When RuNiAl2 intermetallic [P4/mmm] (uniaxial [100] strain of -1%) is calculated with PBEsol, the average volume per atom is 12.5 Å3/atom.
When Cd3SnSe3Te [P3m1] is calculated with r2SCAN, the average volume per atom is 32.2 Å3/atom.
When HfNbN2 [P-6m2] is calculated with PET-OMAD-S (machine-learned potential), the average volume per atom is 10.9 Å3/atom.
We ran SevenNet-l3i5 (machine-learned potential) on HfTi2Cr2N5 (hafnium titanium chromium nitride) [R3m] and found that its average volume per atom is 9.7 Å3/atom.
We ran SCAN on Li3Bi [P63/mmc] and found that its average volume per atom is 21.1 Å3/atom.
When Hf2ZrTiN4 [Cm] (+3% biaxial strain in the (001) plane) is calculated with PET-MAD-S 1.6 (machine-learned potential), the average volume per atom is 11.8 Å3/atom.
When zircon lutetium orthovanadate (uniaxial [001] strain of +4.5%) is calculated with PET-OMat-S (machine-learned potential), the average volume per atom is 13.3 Å3/atom. As measured, unstrained LuVO4 (I41/amd) has a volume of 12.80 Å³/atom (298 K, diffraction).
When AgInBi intermetallic [Imm2] is calculated with WC, the average volume per atom is 24.4 Å3/atom.